Calculated properties

Measurements on NbO2 (P42/mnm) find a formation enthalpy of -797 kJ/mol (rutile type). According to DFT (PBE), rutile NbO2 (remark: doubtful: it includes the strain energy of another functional's geometry) has a formation energy from the elements of -2.48 eV atom⁻¹.
According to PET-OMat-S (machine-learned potential), RuCo2Si6 (space group Immm) has a formation energy from the elements of -0.37 eV atom⁻¹.
According to DFT (r2SCAN), LaYSc2O6 (space group R32, #155) (remark: doubtful: it includes the strain energy of another functional's geometry) has a formation energy from the elements of -3.78 eV atom⁻¹.
According to DFT (PBEsol), ordered Sn0.25Ge0.75Te (space group Cmmm, #65) (remark: doubtful: it includes the strain energy of another functional's geometry) has a formation energy from the elements of -0.12 eV atom⁻¹.
According to PBE+U, MgFe11O16 (space group Pmm2) has a formation energy from the elements of -1.77 eV atom⁻¹.
At the DFT (PBE) level, Ba3Fe3In2 (space group P63/mmc, #194) shows a formation energy from the elements of 0.12 eV atom⁻¹.
According to PET-OMat-S (machine-learned potential), BeCu2 (space group Fd-3m) has a formation energy from the elements of 0.35 eV atom⁻¹.
According to PBE+D3(BJ), GeSn3S7Se (space group P3m1) has a formation energy from the elements of -0.44 eV atom⁻¹.
According to r2SCAN+rVV10, CoPd2NiGe4 (space group Pm, #6) (remark: doubtful: it includes the strain energy of another functional's geometry) has a formation energy from the elements of -0.28 eV atom⁻¹.
According to MACE-MPA-0 (machine-learned potential), ordered Hf0.25Zr0.25Ti0.5O2 (space group P2, #3) has a formation energy from the elements of -3.37 eV atom⁻¹.
At the PET-OMat-S (machine-learned potential) level, BiNb2AsS4 (space group P-3m1) shows a formation energy from the elements of -0.72 eV atom⁻¹.
Measurements on BaTiO3 (P4mm) find a formation enthalpy of -1660 kJ/mol (298 K, Barin's thermochemical tables). According to DFT (PBEsol), tetragonal BaTiO3 (space group P4mm) has a formation energy from the elements of -3.23 eV atom⁻¹.
According to PET-OMAD-S (machine-learned potential), Nb3Al5 (space group Pmmm, #47) has a formation energy from the elements of -0.33 eV atom⁻¹.
At the DFT (PBEsol) level, Zn4PTe2Br (space group Pmm2) shows a formation energy from the elements of -0.30 eV atom⁻¹.
At the PET-MAD-S 1.6 (machine-learned potential) level, ordered NbAs0.25P0.75 (space group Cm, #8) shows a formation energy from the elements of -1.03 eV atom⁻¹.
At the SevenNet-0 (machine-learned potential) level, ordered Cd0.5Zn0.5SiO3 (space group C2/c, #15) shows a formation energy from the elements of -2.20 eV atom⁻¹.
At the PET-OMat-S (machine-learned potential) level, Fe2CoMn (space group Cmcm, #63) shows a formation energy from the elements of 0.01 eV atom⁻¹.
According to LAK, TaWCN (space group R3m, #160) has a formation energy from the elements of -0.34 eV atom⁻¹.
At the r2SCAN+D3(BJ)-ATM level, SnTiNb2S8 (space group P3m1) shows a formation energy from the elements of -1.14 eV atom⁻¹.
According to DFT (PBEsol), Ba3ZrHf2O9 (space group P4/mmm, #123) (remark: doubtful) has a formation energy from the elements of -3.41 eV atom⁻¹.
At the WC level, Ba3Zn2As4 (space group C2/m) (remark: doubtful: it includes the strain energy of another functional's geometry) shows a formation energy from the elements of -0.86 eV atom⁻¹.
At the DFT (PBE) level, Sc2AgCuCl8 (space group P-4, #81) (remark: doubtful: it includes the strain energy of another functional's geometry) shows a formation energy from the elements of -1.51 eV atom⁻¹.
At the DFT (LDA) level, ordered CuIn0.5Ga0.5O2 (space group P-3m1, #164) shows a formation energy from the elements of -1.36 eV atom⁻¹.
In experiments on LiNbO3 (R3c), the formation enthalpy is -1338 kJ/mol. At the DFT (PBEsol) level, LiNbO3 (space group P4mm) shows a formation energy from the elements of -2.58 eV atom⁻¹.